Simulation summary

Within HSE06, SnPb6S7 (R-3) is found to have a calculated min. direct gap of 0.559 eV.

Within r2SCAN, Zr2Rh4AlSb (R-3m) (+2% biaxial strain in the (0001) plane) is found to have an average DOS within approximately ±0.2 eV of the Fermi level of 0.444 states/eV per atom, a strain energy of 10.57 meV/atom and a mean in-plane stress (negative in compression) of 4.986 GPa.

Within Stillinger-Weber (force field), ordered Cd0.25Zn0.75Se (Cm) (at 12 GPa) is found to have a volume of 21 Å3/atom.

Within PBEsol, Fe2CoNi5 (Pmmm) (-0.8% biaxial strain in the (100) plane) is found to have a volume of 11 Å3/atom.

Mg3Zn2O5 (C2/m) (-1.5% uniaxial strain along [001]) was studied in PBEsol, where its maximum first-shell bond length around oxygen equals 2.131 Å and its average Poisson strain equals 0.347 %.

Within PET-MAD-S 1.6 (machine-learned potential), V2Ta3C5 (C2/m) is found to have a B_0 of 243 GPa.

In3GaN4 (P63mc) was studied in PBEsol, where its ρ equals 6.796 g cm⁻³, its average nearest-neighbor distance equals 2.023 Å, its lattice parameter a equals 6.892 Å, its unit-cell edge length c equals 5.586 Å and its minimum Ga–neighbor distance d_min equals 1.941 Å.

In the lab, SiC (F-43m) shows a volume of 10.35 Å³/atom (diffraction). 3C-carborundum was studied in PBE, where its volume equals 10 Å3/atom.

W4SeTe7 (P3m1) (+2% biaxial strain in the (0001) plane) was studied in rev-vdW-DF2, where its volume equals 26 Å3/atom.

Ni2Th (Fd-3m) was studied in PBEsol, where its Poisson's ratio from the Hill-averaged bulk and shear moduli equals 0.355, its v_L (polycrystal) equals 4.122 km/s, its isotropic aggregate V_S equals 1.953 km/s and its Debye temperature Θ_D from the average sound velocity equals 261.6 K.

PdPtSbBi (P3m1) (+3.6% shear strain between [11-20] and [0001]) was studied in PBE, where its average nearest-neighbor distance equals 2.777 Å, its minimum first-shell distance around Bi equals 2.841 Å and its maximum first-shell bond length around bismuth equals 2.886 Å.

AlBNP (P3m1) was studied in rev-vdW-DF2, where its E_form equals -0.4 eV/atom.

Within r2SCAN, WTaCN (Cm) is found to have a density of states at the Fermi energy of 0.081 states/eV per atom.

Within PET-OMAD-S (machine-learned potential), ordered Cu2Ge0.5Si0.5Sb2 (Amm2) (remark: doubtful: it relaxed to a cell whose proportions differ from the given one's by over 8%) is found to have a lowest zone-centre optic mode frequency (negative when imaginary) of -42.50 cm-1.

1:2 ordered perovskite barium zinc tantalum oxide was studied in PBEsol, where its volume equals 14 Å3/atom.

CaAu2Cd (Fm-3m) was studied in AM05, where its average DOS within approximately ±0.2 eV of the Fermi level equals 0.376 states/eV per atom and its mean magnitude of the group velocity on the Fermi surface equals 9.460 10⁵ m/s.